Nb2CuGe (space group P4/mmm) was studied in N12, where its enthalpy of formation equals -0.23 eV atom⁻¹.
Within r2SCAN, Mg2NiCu (space group P4/mmm) is found to have a phonon-induced electrical resistivity parallel to the basal plane at 300 K of 5.717 micro-ohm cm, a phonon-limited resistivity along the c axis at 300 K of 5.985 micro-ohm cm, a λ_ep of 0.217 and an electronic mean free path ℓ at 300 K of 16.48 nm.
Within Stillinger-Weber (force field), CdHg5Se2Te4 (space group Cm) (at p = 2 GPa) (remark: without LO-TO splitting) is found to have a highest optical phonon frequency at Γ of 236 1/cm.
Within MACE-MPA-0 (machine-learned potential), LuCuOS (space group R-3m) is found to have a bulk modulus K of 117 GPa.
Within PBEsol, β-Ga2Se3 (space group Cc) (+4.5% biaxial strain in the (010) plane) is found to have a strain energy of 23.24 meV atom⁻¹ and an average in-plane normal stress (+ tensile, − compressive) of 3.139 GPa.
FeAs2 (space group Pnnm) (at 8 GPa) was studied in HSEsol (remark: doubtful: the k-points may have missed a band edge, or a crossing of bands), where its theoretical bandgap energy equals 1.21 eV. Experimentally, FeAs2 (marcasite, Pnnm) at ambient pressure has a band gap of 0.2 eV (single crystal, electrical resistivity).
Within PBEsol, LiBaP (space group P4/nmm) (remark: without LO-TO splitting) is found to have a highest optical phonon frequency at Γ of 393 1/cm.
Within PBEsol, V8SiGe3 (space group P422) (on the lattice of Mo8SiGe3) (remark: without LO-TO splitting) is found to have a highest optical phonon frequency at Γ of 400 1/cm.
La4Cu3Zn (space group P4/mmm) (at 8 GPa) was studied in r2SCAN (remark: without LO-TO splitting), where its highest optical phonon frequency at Γ equals 145 1/cm.
Within PET-OMAD-S (machine-learned potential), Ti2TaNbCu8 (space group C2/m) (-1% biaxial strain in the (010) plane) is found to have a strain energy of 2.862 meV atom⁻¹ and an average in-plane normal stress (+ tensile, − compressive) of -3.526 GPa.
NbW2Pt3 (space group P4/mmm) was studied in vdW-DF3-opt2, where its enthalpy of formation equals -0.35 eV atom⁻¹.
Within EV93, BiF3 (space group Cmcm) is found to have a theoretical bandgap energy of 5.35 eV.